When Y4O3I4 (Pmm2) is calculated with rev-vdW-DF2, the formation energy is -2.53 eV atom⁻¹.

When AgGa5S8 (P-4) is calculated with r2SCAN+rVV10, the formation energy is -0.74 eV atom⁻¹.

We ran r2SCAN+U on Ti3Re2O10 (P4_2/mnm) and found that its formation energy is -2.61 eV atom⁻¹.

We ran r2SCAN+D4 on Bi2OSe2 (P4/nmm) and found that its formation energy is -0.74 eV atom⁻¹.

When Sc3MgCu8 (P3m1) is calculated with r²SCAN, the formation energy is -0.23 eV atom⁻¹.

We ran r2SCAN+U on spinel cobalt orthosilicate and found that its formation energy is -2.05 eV atom⁻¹. In experiments on Co2SiO4 (orthorhombic, Pnma), the formation enthalpy is -1398.7 kJ/mol (298 K).

When gamma-magnesium orthogermanate is calculated with r²SCAN, the formation energy is -2.58 eV atom⁻¹.

When CsRuIr3As4 (Pma2) is calculated with r²SCAN, the formation energy is -0.46 eV atom⁻¹.

When TiVB2C (R-3m) is calculated with DFT-LDA, the formation energy is -0.89 eV atom⁻¹.

We ran r2SCAN+rVV10 on Sn4TeSe7 (R3m) and found that its formation energy is -0.39 eV atom⁻¹.

We ran r²SCAN on PdTe3 (R-3m) and found that its formation energy is -0.14 eV atom⁻¹.

When La4NiO8 (Cmmm) is calculated with r2SCAN+U, the formation energy is -3.07 eV atom⁻¹.

When Tl2Sr2TiNb2O10 (Fmm2) is calculated with r²SCAN, the formation energy is -2.81 eV atom⁻¹.

We ran r2SCAN+U on VAsO3 (Pnma) and found that its formation energy is -1.84 eV atom⁻¹.

We ran r2SCAN+rVV10 on Na3Ti8B18 (P-6m2) and found that its formation energy is -0.90 eV atom⁻¹.

When Zr2Ga (P6_3/mmc) is calculated with r²SCAN, the formation energy is -0.49 eV atom⁻¹. In the lab, Zr2Ga (I4/mcm) shows a formation enthalpy of -160.2 kJ/mol, or -0.5535 eV/atom (powder, high-temperature direct synthesis calorimetry).

We ran GGA-PBEsol on Hf2Zr3TaC3N3 (P2/m) and found that its formation energy is -1.42 eV atom⁻¹.

We ran r²SCAN on half-Heusler ScAuSn (F-43m) and found that its formation energy is -0.85 eV atom⁻¹.

When RbK2PrV2O8 (C2/c) is calculated with r²SCAN, the formation energy is -2.76 eV atom⁻¹.

When Hg2GeTe4 (I-4) is calculated with r2SCAN+rVV10, the formation energy is -0.13 eV atom⁻¹.

We ran HSE on GdHfTaO6 (Pna2_1) and found that its formation energy is -3.43 eV atom⁻¹.

When HgCd2Te3 (Cc) is calculated with r2SCAN+rVV10, the formation energy is -0.39 eV atom⁻¹.

We ran HSE on HgZn6O7 (P2_1) and found that its formation energy is -1.33 eV atom⁻¹.

When Sr3Bi8ZnO24 (P-31m) is calculated with r2SCAN+rVV10, the formation energy is -1.42 eV atom⁻¹.